We ran MS2 on orthorhombic BNi (Cmcm) and found that its lattice parameter a is 2.934 Å, its b-axis lattice constant is 7.318 Å and its c-axis lattice parameter is 2.937 Å. In experiments on it, a = 2.925, b = 7.396, c = 2.966 Å (diffraction, on the paper's own axes).

We ran SCAN on tetragonal O<sub>4</sub>TbV (I4<sub>1</sub>/amd) and found that its lattice parameter a is 7.121 Å and its c-axis lattice parameter is 6.277 Å. When it is measured, a = 7.177, c = 6.326 Å (powder).

When monoclinic KSb (P2<sub>1</sub>/c) is calculated with LDA, the lattice parameter a is 6.986 Å, the b-axis lattice constant is 6.807 Å, the c-axis lattice parameter is 13.043 Å and the beta is 115.11 degrees. In the lab, it shows a = 7.156, b = 6.917, c = 13.355 Å (diffraction, on the paper's own axes).

When scheelite-type INaO<sub>4</sub> is calculated with HSE06+D3, the lattice parameter a is 5.267 Å and the c-axis lattice parameter is 11.674 Å. Experimentally, it has a = 5.331, c = 11.954 Å (tetragonal).

When triclinic BaI<sub>4</sub>O<sub>12</sub>Pd (P1) is calculated with AM05, the lattice parameter a is 5.955 Å, the b-axis lattice constant is 7.412 Å, the c-axis lattice parameter is 8.013 Å, the α is 105.06 degrees, the beta is 94.52 degrees and the interaxial angle gamma is 113.17 degrees.

We ran r2SCAN+D3 on half-Heusler BiErPd and found that its lattice parameter a is 6.596 Å. In experiments on it, a = 6.595 Å (300 K, powder X-ray diffraction).

When rock salt AgCl (Fm-3m) is calculated with PBEsol, the lattice parameter a is 5.450 Å. When AgCl (Fm-3m) is measured, a = 5.55 Å (cubic).

We ran MS2 on ThSi2-type BaGe<sub>2</sub> and found that its lattice parameter a is 4.752 Å and its c-axis lattice parameter is 14.633 Å. Experiment gives it a = 4.755, c = 14.731 Å (diffraction).

When rhombohedral AlO<sub>3</sub>Pr is calculated with BEEF-vdW, the lattice parameter a is 5.407 Å and the c-axis lattice parameter is 13.115 Å. In the lab, it shows a = 5.35, c = 13.047 Å (diffraction).

When orthorhombic S<sub>3</sub>TaTl (Pnma) is calculated with r2SCAN0, the lattice parameter a is 9.365 Å, the b-axis lattice constant is 3.517 Å and the c-axis lattice parameter is 14.422 Å. Measurements on S3TaTl (Pnma) find a = 9.228, b = 3.503, c = 14.209 Å (diffraction, on the paper's own axes).

When L21 CuRh<sub>2</sub>Sn is calculated with r2SCANh, the lattice parameter a is 6.135 Å. Experimentally, CuRh2Sn (Fm-3m) has a = 6.146 Å (diffraction).

We ran r2SCAN on tetragonal CoGa<sub>3</sub> (P4<sub>2</sub>/mnm) and found that its lattice parameter a is 6.187 Å. As measured, CoGa3 (P42/mnm) has a = 6.26, c = 6.26 Å (diffraction).

When monoclinic P<sub>2</sub>Se<sub>6</sub>Sn<sub>2</sub> (P2<sub>1</sub>/c) is calculated with RPBE (remark: it relaxed far from the starting structure), the lattice parameter a is 7.394 Å, the b-axis lattice constant is 9.135 Å, the c-axis lattice parameter is 14.645 Å and the beta is 110.39 degrees. In the lab, it shows a = 6.808, b = 7.682, c = 11.667 Å (single crystal, 293 K, single-crystal X-ray diffraction, on the paper's own axes).

We ran BEEF-vdW on CdGeP<sub>2</sub> chalcopyrite and found that its lattice parameter a is 5.839 Å and its c-axis lattice parameter is 10.987 Å. Measurements on CdGeP2 (I-42d) find a = 5.768 Å (chalcopyrite, 298 K).

When MnP-type PdGe (Pnma) is calculated with AM05, the lattice parameter a is 5.738 Å, the b-axis lattice constant is 3.536 Å and the c-axis lattice parameter is 6.206 Å. In the lab, it shows a = 5.782, b = 3.481, c = 6.259 Å (diffraction, on the paper's own axes).

We ran PBEsol on tetragonal Br<sub>5</sub>Pb<sub>2</sub>Rb (I4/mcm) and found that its lattice parameter a is 8.338 Å and its c-axis lattice parameter is 14.611 Å. In experiments on it, a = 8.445, c = 14.593 Å (tetragonal (NH4)Pb2Br5 type, 300 K, synchrotron X-ray powder diffraction).

When 1T-CrTe<sub>2</sub> (P-3m1) is calculated with PBE+U, the lattice parameter a is 4.052 Å and the c-axis lattice parameter is 5.743 Å. In the lab, CrTe2 (P-3m1) shows a = 3.79, c = 6.1 Å (1T, quoted from earlier experiment).

When monoclinic NdO<sub>4</sub>P is calculated with r2SCAN+rVV10, the lattice parameter a is 6.394 Å, the b-axis lattice constant is 6.956 Å, the c-axis lattice parameter is 8.133 Å and the beta is 126.40 degrees. Experiment gives NdO4P (P21/c) b = 6.956 Å (powder X-ray diffraction, on the paper's own axes).

We ran optB86b-vdW on O3-LiO<sub>2</sub>V and found that its lattice parameter a is 2.838 Å and its c-axis lattice parameter is 14.774 Å. As measured, LiO2V (R-3m) has a = 2.84, c = 14.7 Å (α-NaFeO2 type).

When rhombohedral ClF<sub>6</sub>Na<sub>3</sub>Sn<sub>2</sub> (R-3c) is calculated with revPBE, the lattice parameter a is 6.011 Å and the c-axis lattice parameter is 46.589 Å. In the lab, ClF6Na3Sn2 (R-3c) shows a = 5.741, c = 43.503 Å (296 K, X-ray diffraction).

We ran rVV10 on hexagonal Au<sub>2</sub>Nb (P6/mmm) and found that its lattice parameter a is 4.735 Å and its c-axis lattice parameter is 2.792 Å. In experiments on Au2Nb (P6/mmm), a = 4.63, c = 2.73 Å (diffraction).

We ran optB86b-vdW on monoclinic Al<sub>4</sub>CaO<sub>7</sub> (C2/c) and found that its lattice parameter a is 12.871 Å, its b-axis lattice constant is 8.915 Å, its c-axis lattice parameter is 5.466 Å and its beta is 106.14 degrees. In the lab, it shows a = 12.886, b = 8.883, c = 5.442 Å (295 K, powder X-ray diffraction, on the paper's own axes).

When inyoite (CaB<sub>3</sub>O<sub>3</sub>(OH)<sub>5</sub>·4H<sub>2</sub>O) is calculated with optB88-vdW (remark: it relaxed far from the starting structure), the lattice parameter a is 8.357 Å, the b-axis lattice constant is 11.394 Å, the c-axis lattice parameter is 10.908 Å and the beta is 113.12 degrees.

We ran BLYP on BiCuOSe (P4/nmm) and found that its lattice parameter a is 4.023 Å and its c-axis lattice parameter is 9.449 Å. As measured, it has a = 3.921, c = 8.913 Å (ZrCuSiAs-type tetragonal, powder, XRD refinement).

When CdI2-type Cl<sub>2</sub>V is calculated with r2SCAN, the lattice parameter a is 3.576 Å and the c-axis lattice parameter is 6.089 Å. As measured, it has a = 3.601, c = 5.835 Å (CdI2 type).

We ran BEEF-vdW on A15 Nb3Ge (Pm-3n) and found that its lattice parameter a is 5.167 Å. Measurements on it find a = 5.168 Å (cubic, X-ray diffraction).

We ran optB88-vdW on MnB4 (P21/c) and found that its lattice parameter a is 5.468 Å, its b-axis lattice constant is 5.348 Å, its c-axis lattice parameter is 5.497 Å and its beta is 115.07 degrees. Experimentally, it has a = 5.476, b = 5.367, c = 5.502 Å (monoclinic, Peierls-distorted, single crystal, 300 K, P21/c setting, single-crystal X-ray diffraction, on the paper's own axes).

We ran HSEsol on Al<sub>2</sub>CuO<sub>4</sub> spinel and found that its lattice parameter a is 8.025 Å. In the lab, it shows a = 8.076 Å (powder XRD).

When orthorhombic CaH<sub>2</sub> is calculated with MS2, the lattice parameter a is 5.884 Å, the b-axis lattice constant is 3.557 Å and the c-axis lattice parameter is 6.757 Å. When it is measured, a = 5.925, b = 3.581, c = 6.776 Å (diffraction, on the paper's own axes).

We ran BEEF-vdW on CaTaO$_{2}$N (Pmc2$_{1}$, orthorhombic) and found that its lattice parameter a is 7.859 Å, its b-axis lattice constant is 5.618 Å and its c-axis lattice parameter is 5.738 Å.

We ran r2SCAN+D3 on triclinic Ag<sub>2</sub>KS<sub>3</sub>Sb (P-1) and found that its lattice parameter a is 6.720 Å, its b-axis lattice constant is 9.325 Å, its c-axis lattice parameter is 10.824 Å, its α is 90.44 degrees, its beta is 93.28 degrees and its interaxial angle gamma is 90.82 degrees.

We ran LAK on CsSmGeSe4 (P212121) and found that its lattice parameter a is 6.920 Å, its b-axis lattice constant is 7.225 Å and its c-axis lattice parameter is 18.565 Å. Experimentally, it has a = 6.707, b = 7.067, c = 18.334 Å (298 K, diffraction, on the paper's own axes).